{"formula": "CdZn3Se4", "sg": "Amm2", "xc": "hybrid DFT (HSE06)", "calculated min. direct gap [eV]": 2.03, "calculated band gap with SOC [eV]": 1.93, "lab value": "CdZn3Se4 (alloy, F-43m): band gap 2.46 eV (film, 15 K, photoluminescence)"}